Compound & Space group & Case & Method & Remark & Result & experiment \\
\hline
trigonal LiRuF6 & P312, trigonal & - & vdW-DF-C09 & - & computed bandgap 0.81 eV & - \\
orthorhombic Y2AgGe & Amm2, orthorhombic & - & DFT (PBEsol) & - & lowest optical phonon frequency at Γ (imaginary shown as negative) 86.30 1/cm & - \\
rock-salt NbC & - & +0.75% [111] uniaxial strain & DFT-LDA & - & computed bandgap 0.00 eV & unstrained NbC (Fm-3m): band gap = 0 eV (a metal, no gap) \\
orthorhombic Y2Si3Al3 & Pmmm, orthorhombic & - & HSE06 hybrid DFT & doubtful: the k-mesh, or the interpolation on it, may be too coarse & near-Fermi-level density of states (DOS, window half-width ≈ 0.2 eV) 0.409 states/eV per atom & - \\
BaCaAs2 & P-6m2 & - & PET-MAD-S 1.6+D3(BJ) (machine-learned potential) & - & volume 30.8 Å3/atom & - \\
NbWS3Se & P3m1 & - & r2SCAN+rVV10 & - & near-Fermi-level density of states (DOS, window half-width ≈ 0.2 eV) 0.446 states/eV per atom & - \\
orthorhombic ordered In0.25Al0.75N & Amm2, orthorhombic & -1.5% (001) biaxial strain & HSE12 & - & computed minimum direct band gap 3.586 eV & - \\
VCu3 & Fm-3m & - & HSE06 hybrid DFT & without LO-TO splitting & highest-frequency Γ mode without LO–TO splitting 263 1/cm & - \\
monoclinic NbTeS & P2/m, monoclinic & - & vdW-DF3-opt1 & - & near-Fermi-level density of states (DOS, window half-width ≈ 0.4 eV) 0.558 states/eV per atom; alloy formation enthalpy from the P-3m1 parent compounds NbTe2 and NbS2 -6.562 meV per atom & - \\
Nb3W5 & C2 & - & r2SCAN meta-GGA & - & cell length a 5.555 angstrom; b lattice parameter 9.099 angstrom; cell length c 5.561 angstrom; mass per unit volume 15.02 g/cm^3; nearest-neighbor distance averaged over all atoms 2.757 angstrom; conventional unit cell angle β 109.5 deg & - \\
cubic double perovskite Sr2AlTaO6 & - & - & HSE06+BSE & - & binding energy of the lowest zero-momentum exciton 0.748 eV; refractive index n at 589 nm with electron-hole interaction 2.135 & - \\
rhombohedral LiNi2IO6 & R3, rhombohedral & - & SevenNet-0 (machine-learned potential) & - & volume 10.9 Å3/atom & - \\
trigonal Pb5SnS5Se & P3m1, trigonal & - & r2SCAN meta-GGA & - & cell length a 4.229 angstrom; cell length c 20.74 angstrom; mass per unit volume 7.208 g/cm^3; nearest-neighbor distance averaged over all atoms 2.968 angstrom; d_min(Se–first shell) 3.017 angstrom; longest center-to-vertex distance in the Se coordination polyhedron 3.055 angstrom & - \\
Ti2V2Ir & I4/mmm & - & r2SCAN meta-GGA & - & ρ_0λ along c 23.70 10⁻¹⁶ Ω m² & - \\
tetragonal CaCu4Zn2 & I4/mmm, tetragonal & - & DFT (PBEsol) & without LO-TO splitting & highest-frequency Γ mode without LO–TO splitting 268 1/cm & - \\
monoclinic PtSBr2 & P21/m, monoclinic & - & HSE06 hybrid DFT & - & computed bandgap 2.10 eV & - \\
orthorhombic GaAl2B2Sb5 & Imm2, orthorhombic & - & BEEF-vdW & doubtful: it includes the strain energy of another functional's geometry & formation enthalpy 0.21 eV/atom & - \\
SrP4 & P21/c & - & PET-MAD-S 1.6 (machine-learned potential) & - & bulk elastic modulus 45 GPa & - \\
orthorhombic Li5AgCu4 & Cmmm, orthorhombic & - & HSE06 hybrid DFT & - & formation enthalpy -0.04 eV/atom & - \\
orthorhombic RuAu5 & Cmmm, orthorhombic & - & PET-OMat-S (machine-learned potential) & - & bulk elastic modulus 145 GPa & - \\
trigonal Fe2In3 & P-3m1, trigonal & - & r2SCAN meta-GGA & without LO-TO splitting & highest-frequency Γ mode without LO–TO splitting 232 1/cm & - \\
tetragonal ordered Sn0.25Si0.75 & P-4m2, tetragonal & +3% [100] uniaxial strain & GW (G0W0@r2SCAN) & - & computed minimum direct band gap 0.714 eV & - \\
tetragonal TiHf2Ga & P4/mmm, tetragonal & - & r2SCAN+SOC & - & formation enthalpy -0.27 eV/atom & - \\
La3GaO & P4/mmm & - & DFT (PBEsol) & - & volume 23.2 Å3/atom & - \\